Computed values

HSE06 run on ordered In₀.₂Al₀.₈As₀.₄Sb₀.₆ in Cm, -2% uniaxial strain along [010] finished: length of lattice vector a = 14.15 angstrom, b-axis lattice constant = 4.188 angstrom, unit-cell parameter c = 10.52 angstrom, mass density = 4.496 g/cm3, average nearest-neighbor distance = 2.561 angstrom, minimum first-shell coordination distance d_min of In = 2.759 angstrom
HSE06 run on Sr₂AsI in R-3m, +3% uniaxial strain along [1-100] finished: length of lattice vector a = 4.716 angstrom, unit-cell parameter c = 23.39 angstrom, mass density = 4.245 g/cm3, average nearest-neighbor distance = 3.211 angstrom, minimum first-shell coordination distance d_min of I = 3.569 angstrom, longest I bond length in the first coordination shell = 3.623 angstrom
HSE06 run on K₂HgSnSe₄ in I-42m, +3% biaxial strain in the (001) plane finished: length of lattice vector a = 8.437 angstrom, unit-cell parameter c = 7.024 angstrom, mass density = 4.738 g/cm3, average nearest-neighbor distance = 2.812 angstrom, minimum first-shell coordination distance d_min of Hg = 2.730 angstrom, longest Hg bond length in the first coordination shell = 2.730 angstrom; vs observed: unstrained K2HgSnSe4 (tetragonal): density = 5.256 g/cm³ (calculated from X-ray cell); unstrained K2HgSnSe4 (I-42m): a = 8.068, c = 6.95 Å (diffraction)
r²SCAN run on Pt₇Sn in Fm-3m finished: length of lattice vector a = 7.966 angstrom, mass density = 19.50 g/cm3, average nearest-neighbor distance = 2.816 angstrom
r²SCAN run on GeSi₂ in I4₁/amd finished: length of lattice vector a = 3.898 angstrom, unit-cell parameter c = 16.49 angstrom, mass density = 3.416 g/cm3, average nearest-neighbor distance = 2.372 angstrom, minimum first-shell coordination distance d_min of Si = 2.360 angstrom, longest Si bond length in the first coordination shell = 2.397 angstrom
r²SCAN run on NaAlS₂ in P-3m1 finished: length of lattice vector a = 3.537 angstrom, unit-cell parameter c = 6.589 angstrom, mass density = 2.654 g/cm3, average nearest-neighbor distance = 2.535 angstrom
r²SCAN run on ordered Ba₂Se₀.₅S₂.₅ in Cm finished: length of lattice vector a = 8.913 angstrom, b-axis lattice constant = 8.298 angstrom, unit-cell parameter c = 8.190 angstrom, mass density = 4.324 g/cm3, average nearest-neighbor distance = 2.755 angstrom, conventional unit cell angle β = 90.62 °
r²SCAN run on Y₂ZnAl in Fm-3m finished: length of lattice vector a = 7.183 angstrom, mass density = 4.841 g/cm3, average nearest-neighbor distance = 3.111 angstrom, shortest Zn–X distance (X any atom) = 3.111 angstrom
r²SCAN run on ordered Ge₀.₇₅Si₀.₂₅ in P3m1, +1% biaxial strain in the (0001) plane finished: length of lattice vector a = 3.988 angstrom, unit-cell parameter c = 6.507 angstrom, mass density = 4.558 g/cm3, average nearest-neighbor distance = 2.429 angstrom, minimum first-shell coordination distance d_min of Ge = 2.416 angstrom, longest Ge bond length in the first coordination shell = 2.471 angstrom
r²SCAN run on ordered Hg₀.₈Cd₀.₂Se₀.₄Te₀.₆ in Imm2, -0.5% biaxial strain in the (010) plane finished: length of lattice vector a = 4.531 angstrom, b-axis lattice constant = 4.578 angstrom, unit-cell parameter c = 31.59 angstrom, mass density = 7.378 g/cm3, average nearest-neighbor distance = 2.756 angstrom, minimum first-shell coordination distance d_min of Hg = 2.690 angstrom
r²SCAN run on TiNiCuAl in F-43m, at 4 GPa finished: length of lattice vector a = 5.864 angstrom, mass density = 6.494 g/cm3, average nearest-neighbor distance = 2.539 angstrom, minimum first-shell coordination distance d_min of Ti = 2.539 angstrom, longest Ti bond length in the first coordination shell = 2.539 angstrom, volume change = -2.276 %
r2SCAN+D3(BJ) run on 1T-palladium disulfide in P-3m1 finished: length of lattice vector a = 3.557 angstrom, unit-cell parameter c = 4.748 angstrom, mass density = 5.442 g/cm3, average nearest-neighbor distance = 2.393 angstrom, mean bond length at the Pd site for 6-fold coordination = 2.393 angstrom; vs observed: PdS2 (Pbca): density = 4.91 g/cm³
r²SCAN run on MgGeN2 in I-42d, -2.4% biaxial strain in the (110) plane finished: length of lattice vector a = 4.666 angstrom, unit-cell parameter c = 8.371 angstrom, mass density = 4.558 g/cm3, average nearest-neighbor distance = 1.902 angstrom, minimum first-shell coordination distance d_min of Mg = 2.049 angstrom, longest Mg bond length in the first coordination shell = 2.073 angstrom; vs observed: unstrained MgGeN2 (Pna21): density = 4.41 g/cm³ (X-ray density, X-ray powder diffraction)
r²SCAN run on ordered Mg₀.₂₅Cd₀.₂₅Zn₀.₅Te in I-42m finished: length of lattice vector a = 6.281 angstrom, unit-cell parameter c = 12.75 angstrom, mass density = 5.134 g/cm3, average nearest-neighbor distance = 2.702 angstrom, mean bond length at the Te site for 4-fold coordination = 2.735 angstrom
r²SCAN run on pyrochlore scandium disilicate in Fd-3m, -2% biaxial strain in the (111) plane finished: length of lattice vector a = 9.214 angstrom, mass density = 4.387 g/cm3, average nearest-neighbor distance = 1.821 angstrom, minimum first-shell coordination distance d_min of O = 1.744 angstrom, longest O bond length in the first coordination shell = 2.010 angstrom, out-of-plane strain ε_⊥ for the (111) orientation = 1.619 %; vs observed: unstrained Sc2Si2O7 (Fd-3m): a = 9.287 Å (powder, X-ray diffraction); unstrained Sc2Si2O7 (pyrochlore, Fd-3m): density = 4.28 g/cm³
r²SCAN run on AlB₃N₄ in P-43m finished: length of lattice vector a = 3.823 angstrom, mass density = 3.430 g/cm3, average nearest-neighbor distance = 1.639 angstrom, minimum first-shell coordination distance d_min of Al = 1.774 angstrom, longest Al bond length in the first coordination shell = 1.774 angstrom
r2SCAN+D3(BJ) run on BiAsSe₃ in R3m, at 1 GPa finished: length of lattice vector a = 3.933 angstrom, unit-cell parameter c = 28.17 angstrom, mass density = 6.876 g/cm3, average nearest-neighbor distance = 2.750 angstrom, minimum first-shell coordination distance d_min of Se = 2.646 angstrom, longest Se bond length in the first coordination shell = 3.028 angstrom
r²SCAN run on NiB in Cmcm finished: length of lattice vector a = 2.920 angstrom, b-axis lattice constant = 7.307 angstrom, unit-cell parameter c = 2.962 angstrom, mass density = 7.306 g/cm3, average nearest-neighbor distance = 1.934 angstrom, minimum first-shell coordination distance d_min of Ni = 2.085 angstrom; vs observed: a = 2.925, b = 7.396, c = 2.966 Å (diffraction, on the paper's own axes), density = 7.13 g/cm³ (CrB type)
HSE06 run on InBiTa₂O₈ in P-1, +0.8% biaxial strain in the (001) plane finished: length of lattice vector a = 5.404 angstrom, b-axis lattice constant = 7.664 angstrom, unit-cell parameter c = 7.596 angstrom, mass density = 8.760 g/cm3, average nearest-neighbor distance = 1.983 angstrom, minimum first-shell coordination distance d_min of Bi = 2.207 angstrom
r²SCAN run on cadmium cyanamide (CdCN₂) in R-3m finished: length of lattice vector a = 3.556 angstrom, unit-cell parameter c = 14.59 angstrom, mass density = 4.755 g/cm3, average nearest-neighbor distance = 1.517 angstrom, mean bond length at the Cd site for 6-fold coordination = 2.378 angstrom; vs observed: a = 3.532, c = 14.555 Å (diffraction)
PBEsol run on KC₂N₂Br in C2/m finished: length of lattice vector a = 7.323 angstrom, b-axis lattice constant = 4.418 angstrom, unit-cell parameter c = 9.067 angstrom, mass density = 1.940 g/cm3, average nearest-neighbor distance = 1.601 angstrom, mean bond length at the Br site for 2-fold coordination = 2.095 angstrom
r²SCAN run on SrCaNI in P-3m1, -0.5% biaxial strain in the (0001) plane finished: length of lattice vector a = 3.886 angstrom, unit-cell parameter c = 15.07 angstrom, mass density = 4.526 g/cm3, average nearest-neighbor distance = 2.754 angstrom, minimum first-shell coordination distance d_min of Sr = 2.614 angstrom, longest Sr bond length in the first coordination shell = 2.614 angstrom
r²SCAN run on Ca₂MgSe₃ in Immm finished: length of lattice vector a = 4.075 angstrom, b-axis lattice constant = 5.841 angstrom, unit-cell parameter c = 12.25 angstrom, mass density = 3.890 g/cm3, average nearest-neighbor distance = 2.840 angstrom, mean bond length at the Ca site for 6-fold coordination = 2.931 angstrom
r²SCAN run on ordered ScGa₀.₅Al₀.₅ in Fm-3m finished: length of lattice vector a = 6.714 angstrom, mass density = 4.095 g/cm3, average nearest-neighbor distance = 2.907 angstrom
HSE06 run on chalcopyrite zinc tin nitride, at 5 GPa finished: length of lattice vector a = 4.696 angstrom, unit-cell parameter c = 9.480 angstrom, mass density = 6.740 g/cm3, average nearest-neighbor distance = 2.038 angstrom, minimum first-shell coordination distance d_min of Sn = 2.044 angstrom, longest Sn bond length in the first coordination shell = 2.044 angstrom
r²SCAN run on Au2GeSb in R-3m finished: length of lattice vector a = 3.965 angstrom, unit-cell parameter c = 18.61 angstrom, mass density = 11.56 g/cm3, average nearest-neighbor distance = 2.723 angstrom
HSE06 run on ordered Mg₀.₂₅Cd₀.₂₅Zn₀.₅S in P-42m, +2% biaxial strain in the (001) plane finished: length of lattice vector a = 5.687 angstrom, unit-cell parameter c = 5.501 angstrom, mass density = 3.693 g/cm3, average nearest-neighbor distance = 2.410 angstrom, minimum first-shell coordination distance d_min of Cd = 2.532 angstrom, longest Cd bond length in the first coordination shell = 2.532 angstrom
HSE06 run on CsBi2F7 in Cmmm, +1.5% uniaxial strain along [001] finished: length of lattice vector a = 7.296 angstrom, b-axis lattice constant = 11.93 angstrom, unit-cell parameter c = 4.622 angstrom, mass density = 5.645 g/cm3, average nearest-neighbor distance = 2.409 angstrom, minimum first-shell coordination distance d_min of F = 2.294 angstrom
r²SCAN run on LuNbS₄ in C2/c finished: length of lattice vector a = 7.761 angstrom, b-axis lattice constant = 13.34 angstrom, unit-cell parameter c = 6.103 angstrom, mass density = 5.223 g/cm3, average nearest-neighbor distance = 2.435 angstrom, conventional unit cell angle β = 127.1 °
r²SCAN run on AgAlO2 in P63/mmc, +1% uniaxial strain along [0001] finished: length of lattice vector a = 2.875 angstrom, unit-cell parameter c = 12.38 angstrom, mass density = 6.249 g/cm3, average nearest-neighbor distance = 1.973 angstrom, minimum first-shell coordination distance d_min of Al = 1.920 angstrom, longest Al bond length in the first coordination shell = 1.920 angstrom; vs observed: unstrained AgAlO2 (P63/mmc): a = 2.896, c = 12.219 Å (structure determination)
PBEsol run on MgCd₂SeTe₂ in P3m1 finished: length of lattice vector a = 4.475 angstrom, unit-cell parameter c = 10.92 angstrom, mass density = 5.114 g/cm3, average nearest-neighbor distance = 2.716 angstrom
r²SCAN run on NbNiSn in F-43m, at 4.5 GPa finished: length of lattice vector a = 5.919 angstrom, mass density = 8.657 g/cm3, average nearest-neighbor distance = 2.563 angstrom, minimum first-shell coordination distance d_min of Sn = 2.563 angstrom, longest Sn bond length in the first coordination shell = 2.563 angstrom, volume change = -2.700 %